First-principles data

GaSI [I4_1/a]
functional: r2SCAN, of the electrons alone, at long wavelengths
index of refraction: 2.146
linear birefringence: 0.036

GaAu [Pnma]
functional: the Boltzmann equation for a metal (r2SCAN, scaled by Ziman's formula, with PBEsol's spin-orbit correction)
r2SCAN Ziman electron-phonon resistivity at 77 K, SOC-corrected where applicable: 3.55 μΩ-cm

ilmenite-type MgGeO3 (11-26) surface [R-3]
functional: DFT-r2SCAN
surface formation energy: 1.4 J/m2

infinite-layer CuSrO2
functional: r2SCAN+U
maximum local magnetic moment: 0.54 μB
J_s: 0.00 T

NiSb2O4 [P42/mbc]
functional: Boltzmann equation in the hybrid HSE06
remark: without scattering by spins
highest-to-lowest directional ratio of lattice thermal conductivity κ_l at 300 K obtained by solving the BTE with HSE06: 1.59
HSE06-BTE phonon thermal conductivity at 300 K, minimised over all directions: 2.59 W/mK
Tr(κ_ph)/3 at 300 K at the HSE06 level: 3.1 W/mK

WLuN2 [Pnma]
functional: r2SCAN+rVV10
rigidity modulus: 178 GPa
Young's modulus of elasticity: 437 GPa

RuMo2Nb3 [Cmmm]
functional: DFT-r2SCAN
atomic volume: 16 A^3/atom

BiRbS2 [R-3m]
functional: DFT-HSE06
calculated band gap: 2.1 eV
experimental value: band gap = 1.36 eV (300 K, thermal gap)

B20 MnSi [P213]
functional: r2SCAN+rVV10
rigidity modulus: 109 GPa
Young's modulus of elasticity: 275 GPa

La3Cu2 [I4/mmm]
functional: DFT-r2SCAN
rigidity modulus: 20 GPa
Young's modulus of elasticity: 52 GPa

AuK5I4 [I4/mmm]
functional: r2SCAN+rVV10
net magnetization: 0.0 μ_B/atom

half-Heusler SnPtZr
functional: DD-r2SCANH with spin-orbit coupling
calculated band gap: 1.3 eV

Ce6GaS12 [R-3], anion: S
functional: r2SCAN+rVV10
energy change on hydrolysis to give H2S: -0.48 eV per H₂O

Pd8Ge [I4/mmm]
functional: DFT-r2SCAN
bulk elastic modulus: 183 GPa

ScY2N3 [P-3m1]
functional: B3LYP
calculated band gap: 1.5 eV

W2RbO6 [Fd-3m]
functional: DFT-PBEsol
rigidity modulus: 86 GPa
Young's modulus of elasticity: 209 GPa